| crystal | space group | system | method | remark | result | expt. |
|---|---|---|---|---|---|---|
| alpha-LiMgP | - | As dopant on a P site (AsP), 1 in every 16 substituted | r²SCAN | - | substitution energy 0.0 eV | - |
| PbSb2O6-type SrSb2O6 | P-31m | (10-11) surface, 7.0 Å film | HSE06@PBE | - | calculated smallest direct gap 3.989 eV | - |
| monoclinic Sn<sub>3</sub>GeSe<sub>8</sub> | #10 | 2D form, 2 layers thick | PBE+D3(BJ) | - | electron affinity 5.5 eV | - |
| orthorhombic TiNbMo<sub>2</sub>(010) slab | #44 | film 4.4 angstroms in thickness | GGA-PBE | - | density of states within about 0.2 eV of the Fermi level 1.291 states/eV per atom | - |
| ferroelectric orthorhombic HfO<sub>2</sub>(100) slab | - | film 10.5 angstroms in thickness | PW91 | - | calculated band gap 4.1 eV | bulk HfO2 (phase not stated): band gap 5.9 eV |
| rhombohedral CdZnSe<sub>2</sub> | #160 | neutral antisite Cd on the Zn sublattice (CdZn), 28-atom supercell under +2% (0001) biaxial strain ({111} of the parent cubic lattice) | r²SCAN | - | calculated widest gap near the Fermi level 1.243 eV; calculated gap between filled and empty levels 1.243 eV | undoped CdZnSe2 (alloy, F-43m): band gap 2.1 eV (experimental value quoted from Adachi's 2009 compilation) |
| tetragonal In<sub>2</sub>GaAs<sub>3</sub> | #119 | neutral missing Ga atom (VGa), supercell size: 30 atoms, reference: pure elements | GGA-PBEsol | - | formation energy 3.2 eV | - |
| orthorhombic Ni<sub>3</sub>GeSi<sub>2</sub> | #59 | - | MACE-MPA-0 (machine-learned potential) | - | shear modulus (Hill average) 62.30 GPa; Young's modulus (Hill average) 165.8 GPa; Poisson's ratio (Hill average) 0.331; longitudinal speed of sound in a polycrystal 5.943 km/s; transverse speed of sound in a polycrystal 2.989 km/s; elastic Debye temperature 434.7 K | - |
| monoclinic AuAlAsBr(010) slab | #9 | film 22.8 angstroms in thickness | GGA-PBE | - | electron affinity 3.6 eV | - |
| BeCd3Zn2S6 | P3m1 | neutral Xe interstitial, 36-atom cell, from the pure elements | MACE-MPA-0 (machine-learned potential) | - | formation energy 3.5 eV | - |
| orthorhombic SnGeSi<sub>2</sub>O<sub>8</sub> | #35 | neutral missing Si atom (VSi) (site 1 of 2), 24-atom supercell | HSE | - | calculated widest gap near the Fermi level 2.655 eV; calculated gap between filled and empty levels 0.079 eV; net spin moment of the cell 4 μB; largest spin moment on one atom 0.562 μB | - |
| Ga6P5As | P3m1 | neutral P vacancy (site 2 of 5), 36-atom cell | GGA-PBEsol | doubtful | net spin moment of the cell 0.250 μB; largest spin moment on one atom 0.019 μB | - |
| MgZn3S2Se2 | P3m1 | (11-20) surface, 9.8 Å film | DFT-LDA | - | calculated band gap 2.1 eV | - |
| tetragonal Cs<sub>2</sub>PbCdCl<sub>6</sub> | #123 | S dopant on a Cl site (SCl) (next to 1 Cd and 1 Pb), 1 in every 24 substituted | GGA-PBE | - | lattice constant a 7.758 Å; lattice constant c 5.612 Å; mean distance from the doped site to its 2 nearest neighbours 2.650 Å; change in volume per atom -0.184 % | - |
| GaAlPAs | Pmm2 | Zn substituting for Al, 1 in 8 | SevenNet-l3i5 (machine-learned potential) | - | substitution energy 0.7 eV | - |
| L11 NiCu(11-20) slab | #166 | film 4.9 angstroms in thickness | GGA-PBEsol | - | work function 4.6 eV | - |
| CuSnO2 | P4mm | - | PBE+D3(BJ) | - | formation energy -0.8 eV per atom | - |
| tetragonal CuO(101) slab | #131 | film 5.0 angstroms in thickness | GGA-PBEsol | - | work function 5.6 eV | CuO (C2/c): work function 5.34 eV (photoelectric threshold of semiconductor, surface possibly not fully clean) |
| tetragonal GeSiN<sub>2</sub> | #122 | - | GGA-PBE | doubtful | formation energy -0.2 eV per atom | - |
| rhombohedral LaAgO<sub>2</sub>(11-20) slab | #166 | film 5.8 angstroms in thickness | PBE+D3 | - | ionization potential 3.9 eV | - |
| monoclinic Pt<sub>2</sub>GeSi | #11 | - | PET-OMat-S (machine-learned potential) | - | formation energy -0.6 eV per atom | - |
| wurtzite AlP | P63mc | (10-10) surface, 13.3 Å film | PBE+D3 | - | ionization potential 5.7 eV | - |
| rhombohedral TlPb(11-20) slab | #166 | film 8.6 angstroms in thickness | AM05 | - | work function 3.4 eV | - |
| orthorhombic W<sub>2</sub>S<sub>3</sub>Te | #26 | 2D form, 1 ML | r2SCAN+rVV10 | - | calculated band gap 1.7 eV | - |
| hexagonal PaPt<sub>3</sub> | #194 | - | DFT-LDA | - | density of states within about 0.2 eV of the Fermi level 0.456 states/eV per atom | - |
| monoclinic Hg<sub>4</sub>Zn<sub>6</sub>Te<sub>5</sub>SSe<sub>4</sub> | #6 | - | Stillinger-Weber (force field) | - | volume 27 Å³ per atom | - |
| LaSO | Cmce | (110) surface, 10.7 Å film | PBEsol+D3(BJ) | - | electron affinity 1.9 eV | - |
| orthorhombic HfZrTiSiO<sub>8</sub> | #44 | - | LAK | - | hole mass (harmonic mean over directions) 1.798 m_e | - |
| Sb4AsTe4Br | Cm | - | PBE+D3(BJ) | - | volume 30 Å³ per atom | - |
| GaN | - | - | PBE+D3(BJ) | - | calculated band gap 1.8 eV | band gap 3.44 eV (2H, direct) |
| triclinic Bi<sub>3</sub>SbSe<sub>3</sub>Te<sub>3</sub> | #1 | Pb dopant on a Bi site (PbBi) (site 1 of 3), 1 in every 9 substituted | optB86b-vdW | - | calculated widest gap near the Fermi level 0.210 eV; calculated gap between filled and empty levels 0.000 eV | - |
| CoFe | R-3m | (11-20) surface, 5.1 Å film | GGA-PBE | - | work function 4.2 eV | - |